Ag₂S₄SiZn (space group Pc)
functional: DFT (r2SCAN)
average electron effective mass: 0.22 m₀

ZnSnO3 (space group Amm2)
functional: DFT-LDA
lowest Γ-point phonon frequency excluding acoustic modes (imaginary reported as negative): -75.94 cm-1

AsMgP (space group C222)
functional: DSH
calculated minimum direct energy gap: 1.810 eV
median energy of optical excitations: 4.880 eV

brownmillerite In₂O₅Sr₂ (space group Ima2), (100) plane strained biaxially by +1.6%, remaining dimensions unchanged
functional: hybrid DFT (HSE06)
calculated energy band gap: 2.3 eV

TiSe₂ (titanium(IV) selenide) (space group P6₃mc), (0001) plane strained biaxially by +1.6%, remaining dimensions unchanged
functional: r2SCAN+D3(BJ)
density of states within about 0.2 eV of the Fermi energy: 0.234 states/eV per atom
ΔE vs. the undeformed cell: 4.688 meV/atom
direction-averaged in-plane stress σip (positive for tension): 2.223 GPa

Al₇As₄P₂Sb (space group R3m), external pressure of 4 GPa
functional: DFT (PBEsol)
V/N: 22 Å³/atom

Pb2Cd2SnS5 (space group I4mm), +1% biaxial strain in the (110) plane, other dimensions held
functional: DFT (PBEsol)
calculated minimum direct energy gap: 0.594 eV

Mo₅V₃ (space group P4/mmm)
functional: PET-OMat-S (machine-learned potential)
V/N: 15 Å³/atom

Ca₂IrPdZn (space group Imm2)
functional: optPBE-vdW
density of states within about 0.2 eV of the Fermi energy: 0.361 states/eV per atom

Hf₃MgPt₂ (space group P4/mmm)
functional: DFT (PBEsol)
second-order elastic constant C33: 163.9 GPa
second-order elastic constant C44: 49.92 GPa
VRH Poisson's ratio: 0.360
polycrystalline longitudinal elastic wave velocity vl: 3.716 km s⁻¹
aggregate shear-wave velocity VS: 1.738 km s⁻¹
elastic Debye temperature θD: 220.7 K

Ag₄SrZn (space group P-6m2), biaxially strained by +3% in the (0001) plane
functional: rMS-RPBEl
V/N: 22 Å³/atom

Al₄Cu₂NbW (space group C222), ordered P-4m2 structure
functional: r2SCAN+SOC
remark: doubtful: it includes the strain energy of another functional's geometry
energy per atom referenced to the C2 atomic arrangement: 6.401 meV/atom

Hf4AuC2As (space group P-6m2)
functional: PET-OMat-S (machine-learned potential)
remark: without LO-TO splitting
maximum zone-center phonon frequency (no LO-TO splitting): 529 cm-1

Li₂UO₄ (lithium monouranate) (space group Cmmm)
functional: revPBE0
remark: doubtful: it relaxed to a cell whose proportions differ from the given one's by over 8%
elastic Debye temperature θD: 282.6 K

Zr3NbGa2C2 (space group P-3m1), P-3m1 order with 0% unlike pairs
functional: MACE-MPA-0 (machine-learned potential)
V/N: 16 Å³/atom

BiCo₂GaNb₂ (space group I-42d)
functional: vdW-DF2
directional harmonic mean hole mass ⟨1/mh*⟩⁻¹: 0.765 m₀

K₂CO₃ (salt of tartar) (space group P2₁/m), same cell size and shape as Ag₂CO₃
functional: DFT (PBEsol)
nearest-neighbor distance averaged over all atoms: 1.684 Å
mean bond length between the K site and its 3 nearest neighbours: 2.512 Å

L12 CoPt₃
functional: DFT (PBEsol)
V/N: 14 Å³/atom
experiment: volume = 14.06 Å³/atom (diffraction)

Al₂NiTi (space group P4/mmm)
functional: DFT (r2SCAN)
ΔHf: -0.6 eV/atom

B₄CCl₆O (space group R3m), sheared by +3% between the [11-20] and [0001] axes
functional: HSE06+D3
calculated minimum direct energy gap: 5.464 eV
ΔE vs. the undeformed cell: 0.152 meV/atom
shear component of the stress tensor: 0.070 GPa

Mo₃Se₃Te₅W (space group P3m1), biaxially strained by +1.5% in the (0001) plane
functional: rev-vdW-DF2
cell length a: 3.499 Å
cell parameter along the c axis: 27.18 Å
crystallographic density Dx: 7.761 g cm⁻³
nearest-neighbor distance averaged over all atoms: 2.654 Å
shortest W nearest-neighbour distance: 2.730 Å
longest W–neighbour distance in the first coordination sphere: 2.732 Å

AlLa₂Si (space group Amm2), biaxially strained by -1.5% in the (010) plane
functional: optB88-vdW
density of states within about 0.2 eV of the Fermi energy: 0.754 states/eV per atom
ΔE vs. the undeformed cell: 3.851 meV/atom
direction-averaged in-plane stress σip (positive for tension): -1.561 GPa

C₆H₆ClN (chloroaniline) (space group P2₁/m)
functional: r2SCAN+D3(BJ)
mean first-shell distance ⟨R⟩ for the Cl site: 1.753 Å

NbS₂ (niobium(IV) sulfide) (space group Pa-3)
functional: PET-OMAD-S (machine-learned potential)
remark: doubtful: it includes the strain energy of another functional's geometry
ΔHf: -0.7 eV/atom
experiment: NbS2 (phase not stated): formation enthalpy = -356 kJ/mol (298.15 K)